DFT results

Crystal; Symmetry; Case; observed; Functional; Remark; Computed band gap [eV]
rutile germanium oxide(100) surface; P42/mnm; 6.6 Å film; bulk GeO2 (rutile, P42/mnm): band gap = 4.68 eV; TPSS; -; 2.68
MoWO6; P4/mmm; -; -; PBEsol0; -; 1.82
alpha-titanium nitride bromide; -; 2D sheet, 2 layers; -; LDA; -; 0.46
Ga2ScAlO6; R3; -; -; HSEsol; -; 5.71
BiSbSeTe2; P2/m; 2D sheet, 1 layer; -; HSE06; -; 1.11
InGaSe2; R3m; 2D sheet, 4 layers; -; HSE03; -; 1.15
BaSrHfZrO6; F-43m; -; -; SCAN; -; 3.96
alpha-quartz silicon dioxide(0001) surface; -; 9.1 Å film; bulk SiO2 (quartz, P3121): band gap = 9.0 eV (approximate); HSE06@PBE; -; 5.62
tetragonal silicon(IV) sulfide(110) surface; I-42d; 9.5 Å film; -; PBE0@PBE; -; 4.28
MoGeSi(110) surface; I4mm; 11.5 Å film; -; PBEsol+SOC; -; 0.00
α-caesium perrhenate(001) surface; I41/amd; 11.0 Å film; -; PBEsol; -; 4.24
Cs2SnI6; Fm-3m; (111) surface, 20.0 Å film; -; PBEsol+D3(BJ); doubtful: the gap is so narrow that the bands may be crossed or inverted; 0.12
gallium(III) antimonide(100) surface; I-4m2; 13.6 Å film; bulk GaSb (sphalerite, F-43m): band gap = 0.72 eV (at Γ); r2SCAN; -; 0.00
rhombohedral molybdenum(IV) sulfide; -; 2D sheet, 5 layers; -; LDA; -; 0.76
Ge2SnSi3N8; C2; -; -; LDA; -; 2.81
Y2Si3N4O3 melilite; -; -; -; PBEsol; -; 2.72
FeAsCl(010) surface; Pmn21; 11.4 Å film; -; PBEsol; doubtful: the gap is so narrow that the bands may be crossed or inverted; 0.12
ZnCdC2O6; R-3; -; -; HSE06@PBE; -; 5.27
rock-salt SrS; Fm-3m; (001) surface, 8.9 Å film; bulk SrS (Fm-3m): band gap = 4.1 eV; PBEsol; -; 2.35
hafnium zirconate; Pc; -; -; PBE; -; 3.84
IrSbTe; Pca21; (100) surface, 12.8 Å film; -; HSE06@PBE; -; 0.62
Sc2BiO4Br; P4/mmm; -; -; HSEsol; -; 3.42
bismuth telluride iodide; P63mc; -; BiTeI (P3m1): optical gap = 0.46 eV (E parallel to c, possibly direct transition); PBE0@PBE; -; 2.25
rock-salt potassium bromide; -; -; band gap = 7.4 eV (rock salt, mostly low-temperature values); GW (G0W0@PBE); -; 7.09
KLaTi2O6(100) surface; I-42m; 8.2 Å film; -; PBE; -; 2.33
antifluorite dipotassium selenide(111) surface; -; 8.6 Å film; -; LDA; -; 2.03
TiNbRh5Cu2Al5; P4mm; -; -; r2SCAN; -; 0.00
InAlO3; C2/m; -; -; PBE0@PBE; -; 5.08
Rb2SiBrI5; I4mm; -; -; PBEsol; doubtful: the gap is so narrow that the bands may be crossed or inverted; 0.07
theta-aluminium oxide(100) surface; -; 5.8 Å film; bulk Al2O3 (θ, C2/m): band gap = 7.4 eV; WC; -; 4.13
rock-salt PbSe; Fm-3m; (110) surface, 6.4 Å film; bulk PbSe (Fm-3m): band gap = 0.27 eV (approximate); LDA; -; 0.00
hexagonal zinc metatitanate; -; -; band gap = 3.1 eV; HSEsol; -; 4.74